Compound & Symmetry & System & Functional & Result & measured \\
\hline
cesium cobalt bromide Cs$_2$CoBr$_4$ & Pnma & - & HSE & computed band gap 4.24 eV & - \\
Be$_2$CO$_4$(310) surface & I$\bar{4}$2d & - & r²SCAN & surface energy 0.97 J/m² & - \\
bismuth scandium tin oxide BiScSnO$_5$ & Pnma & - & r2SCAN+rVV10 & volume 13.5 Å³ per atom & - \\
yttrium cobalt carbide YCoC & P4$_2$/mmc & - & r²SCAN & density 5.79 g/cm³; energy above competing phases -42 meV/atom; cohesive energy 5.86 eV/atom; states at Fermi level 0.33 per eV per atom & - \\
lanthanum molybdenum oxide La$_2$MoO$_6$ & P$\bar{1}$ & - & HSE & computed least direct gap 2.12 eV; computed band gap with spin-orbit coupling 2.10 eV & La2MoO6 (I-42m): band gap 3.65 eV (powder, absorption edge from reflection spectrum) \\
nickel iron oxide NiFe$_2$O$_4$ & C2/m & - & r2SCAN+U & energy of formation -1.57 eV per atom & NiFe2O4 (Fd-3m): formation enthalpy -1084 kJ/mol, or -1.6057 eV/atom (298 K) \\
niobium palladium carbide Nb$_3$Pd$_4$C$_3$ & I4/mmm & - & r²SCAN & volume 13.0 Å³ per atom & - \\
SrCdInBi2 & R-3m & (10-17) surface & r²SCAN & surface energy 0.31 J/m² & - \\
Ti7Si3 & Fmmm & - & PET-OMat, harmonic, on a structure that the potential relaxed and DFT didn't & lowest optical phonon at Γ (negative if imaginary) by a learned potential -21 cm⁻¹; highest phonon at Γ without the LO shift by a learned potential 449 cm⁻¹; lowest phonon among the waves that double the cell (negative if imaginary) by a learned potential -21 cm⁻¹; most imaginary phonon (negative, or 0 if there is none) by a learned potential -21 cm⁻¹; top of the phonon spectrum by a learned potential 449 cm⁻¹ & - \\
Be$_2$Co(BO$_3$)$_2$ & R$\bar{3}$ & - & r2SCAN+U+rVV10 & shear modulus 43 GPa; Young's modulus 112 GPa & - \\
intermetallic Pu$_5$AgHg$_2$ & P2/m & - & r²SCAN & computed band gap 0.00 eV & - \\
magnesium zirconium lead carbide MgZr$_8$Pb$_3$C$_6$ & P6$_3$/mcm & - & r²SCAN & bulk modulus 137 GPa & - \\